{"compound": "LiBeAs", "space_group": "P4/nmm", "measured": "volume = 14.57 Å³/atom (diffraction)", "method": "LDA", "volume [Å^3/atom]": 14}
{"compound": "SiSn", "space_group": "F-43m", "method": "BLYP", "volume [Å^3/atom]": 30}
{"compound": "In6Sn", "space_group": "C2/m, monoclinic", "method": "PET-OMAD-S (machine-learned potential)", "remark": "doubtful: it relaxed to a cell whose proportions differ from the given one's by over 8%", "volume [Å^3/atom]": 26}
{"compound": "SnSiO4", "space_group": "Cmmm", "method": "rigid-ion Morse (force field)", "volume [Å^3/atom]": 10}
{"compound": "hcp aluminium", "measured": "Al (Fm-3m): volume = 16.60 Å³/atom (diffraction)", "method": "LDA", "volume [Å^3/atom]": 16}
{"compound": "ordered Sn0.2Ge0.8Se0.2Te0.8", "space_group": "R3m, rhombohedral", "method": "r2SCAN", "volume [Å^3/atom]": 28}
{"compound": "CePt2Si2", "space_group": "P4/nmm, tetragonal", "method": "SevenNet-l3i5 (machine-learned potential)", "volume [Å^3/atom]": 18}
{"compound": "ordered W0.5Mo0.5O3", "space_group": "P2_1, monoclinic", "method": "r2SCAN", "volume [Å^3/atom]": 14}
{"compound": "NiCoO2", "space_group": "R-3m, rhombohedral", "method": "PBEsol", "volume [Å^3/atom]": 9}
{"compound": "ordered Sn0.75Si0.25O2", "space_group": "P2, monoclinic", "method": "SevenNet-0+D3(BJ) (machine-learned potential)", "volume [Å^3/atom]": 11}
{"compound": "β-aluminium titanate", "space_group": "Cmcm, orthorhombic", "method": "LDA", "volume [Å^3/atom]": 10}
{"compound": "Hf3GeO8", "space_group": "C2/m, monoclinic", "method": "SevenNet-0 (machine-learned potential)", "volume [Å^3/atom]": 12}
{"compound": "chromium(VI) oxide (CrO3)", "space_group": "Ama2, orthorhombic", "measured": "volume = 14.71 Å³/atom (diffraction)", "method": "PET-OMAD-S+D3(BJ) (machine-learned potential)", "volume [Å^3/atom]": 14}
{"compound": "AlGaS3", "space_group": "R3c", "method": "PET-OMat-S (machine-learned potential)", "volume [Å^3/atom]": 18}
{"compound": "alpha-MoB2", "space_group": "P6/mmm", "measured": "volume = 8.14 Å³/atom (diffraction)", "method": "PET-OMAD-S (machine-learned potential)", "volume [Å^3/atom]": 9}
{"compound": "LaTiGe2", "space_group": "Cmcm", "method": "SevenNet-l3i5 (machine-learned potential)", "volume [Å^3/atom]": 22}